DFT results

| crystal | symmetry | case | lab value | method | result |
|---|---|---|---|---|---|
| zinc blende CdTe | F-43m, cubic | (001)-plane biaxial strain: +1% | unstrained CdTe (F-43m): hole mass = 0.72 mₑ (of the heavy hole) | DFT-LDA | hole effective mass mh* harmonically averaged over directions 0.122 m_e; strain energy 0.811 meV/atom; average of the two in-plane principal stresses (tension taken as positive) 0.437 GPa |
| BN | F-43m | -2.4% uniaxial strain along [110] | - | TPSS | hole effective mass mh* harmonically averaged over directions 0.535 m_e; strain energy 10.20 meV/atom; stress along the uniaxial loading direction (positive for tension) -22.92 GPa |
| ZrSiC2 | R3m, rhombohedral | +0.75% [0001] uniaxial strain | - | DFT (PBEsol) | hole effective mass mh* harmonically averaged over directions 0.759 m_e; C11 285.0 GPa; C12 91.51 GPa; C13 90.76 GPa; C33 357.4 GPa |
| zinc-blende ZnS | F-43m | - | hole mass = 0.59 m_e (zincblende, 300 K), shear modulus = 31.5 GPa (sphalerite, 298 K, isotropic average), Young's modulus = 75 GPa (zincblende), C11 = 98.1 GPa (zinc blende), C12 = 62.7 GPa (zinc blende) | DFT (PBEsol) | hole effective mass mh* harmonically averaged over directions 0.354 m_e; modulus of rigidity (Hill average) 34.58 GPa; Hill Young's modulus EH 90.42 GPa; C11 106.5 GPa; C12 64.23 GPa |